Experimentally, SnSe2O6 (P21/c) has a = 4.784, b = 8.529, c = 6.943 Å (single crystal, single-crystal X-ray diffraction, on the paper's own axes) and a density of 4.68 g/cm³ (β, monoclinic, single crystal, calculated from X-ray cell). SnSe2O6 in P21/c was studied in PBEsol, where its lattice constant a equals 4.809 Å, its lattice constant b equals 8.594 Å, its lattice constant c equals 7.015 Å, its density equals 4.568 g/cm³, its mean distance to the nearest neighbour equals 1.761 Å and its β of the conventional cell equals 110.9 °.
Within r2SCAN, MgY in P-6m2 is found to have a lattice constant a of 3.466 Å and a lattice constant c of 16.54 Å.